{"compound": "LuBi3O6", "space_group": "R-3", "method": "r²SCAN", "remark": "with a line 97% as strong at 186 cm⁻¹", "strongest Raman line between 120 and 400 cm⁻¹ [cm⁻¹]": 368}
{"compound": "FeB-type zirconium monosilicide", "method": "r²SCAN", "computed band gap [eV]": 0.00, "experiment": "band gap = 0 eV (B27, metallic, no gap)"}
{"compound": "TiV3O9", "space_group": "C2/m", "method": "r²SCAN+U", "remark": "without LO-TO splitting", "top optical phonon [cm⁻¹]": 1076}
{"compound": "Rb2PO3", "space_group": "C2/m", "method": "r²SCAN+rVV10", "shear modulus [GPa]": 15, "Young's modulus [GPa]": 40}
{"compound": "CaZnSe2", "space_group": "Pmn21", "method": "ensemble Monte Carlo (on r²SCAN's valleys corrected by HSE06)", "remark": "still rising where the simulation ends", "maximum drift velocity of electrons [10⁷ cm/s]": 0.95}
{"compound": "BeB2C2", "space_group": "Pmmn", "method": "r²SCAN", "computed band gap [eV]": 0.43}
{"compound": "SmBi3S6", "space_group": "P21/m", "method": "r²SCAN+rVV10", "density [g/cm³]": 6.72, "energy above competing phases [meV/atom]": 19}
{"compound": "ScMnSi", "space_group": "P-62m", "method": "r²SCAN", "shear modulus [GPa]": 74, "Young's modulus [GPa]": 176}
{"compound": "Na2USe3", "space_group": "C2/m", "method": "r²SCAN+rVV10", "bulk modulus [GPa]": 37}
{"compound": "aluminum niobate (AlNbO4)", "space_group": "P2/c", "system": "(010) surface", "method": "r²SCAN", "surface energy [J/m²]": 1.11}
{"compound": "thortveitite-type Ca2As2O7", "space_group": "C2/m", "method": "PBE0", "electronic permittivity": 2.75, "lowest optical vibration at Γ [cm⁻¹]": -21, "highest vibration at Γ, with the longitudinal shift [cm⁻¹]": 1011}
{"compound": "NiAs-type scandium monotelluride (10-10)", "space_group": "P63/mmc", "method": "r²SCAN+rVV10", "surface energy [J/m²]": 0.81}
{"compound": "K2GeSi6O15", "space_group": "Cc", "method": "r²SCAN", "density [g/cm³]": 2.91, "energy above competing phases [meV/atom]": -3, "cohesive energy [eV/atom]": 5.97}
{"compound": "MgZrAl2", "space_group": "P4/mmm", "method": "r²SCAN", "volume [Å³ per atom]": 18.3}
{"compound": "Ta4FeGe", "space_group": "P4/nbm", "system": "spin-restricted", "method": "r²SCAN", "energy of formation [eV per atom]": -0.22}
{"compound": "scheelite scandium vanadate", "method": "r²SCAN", "volume [Å³ per atom]": 10.4, "experiment": "ScVO4 (I41/amd): volume = 11.79 Å³/atom (296 K, diffraction)"}